Formula & Space group & Case & Theory & Average volume per atom [A^3/atom] & expt. \\
\hline
Ca$_2$GaNbO$_6$ & I4/m & - & LDA & 11 & - \\
Zr$_2$Nb$_4$C$_3$ & P$\bar{3}$m1 & - & r2SCAN+SOC & 15 & - \\
SnGe$_3$Si$_8$ & P3m1 & - & PET-OMAD-S (machine-learned potential) & 22 & - \\
Bi2Se3 & P21/m & - & HSE06 & 33 & Bi2Se3 (R-3m): volume = 28.38 Å³/atom (diffraction) \\
CdZnSi$_2$As$_4$ & I$\bar{4}$ & +2% biaxial strain in the (100) plane & PBEsol+D3 & 23 & - \\
YZn$_2$Al$_2$ & I4/mmm & - & SevenNet-0 (machine-learned potential) & 19 & - \\
TiCoSi & P4/nmm & at 10 GPa & LDA & 12 & - \\
Ca$_4$PCl$_5$ & C2/m & - & PET-OMat-S (machine-learned potential) & 28 & - \\
NbWTa$_2$Si$_4$ & Pmm2 & - & r²SCAN & 16 & - \\
Fr$_2$MoOCl$_5$ & I4mm & - & r²SCAN & 32 & - \\
Rb$_2$AgBi & Cmcm & - & LDA & 36 & - \\
Ba2Tl2O5 & Ima2 & +1.2% biaxial strain in the (001) plane & r2SCAN+SOC & 18 & unstrained Ba2Tl2O5 (Pnma): volume = 18.17 Å³/atom (diffraction) \\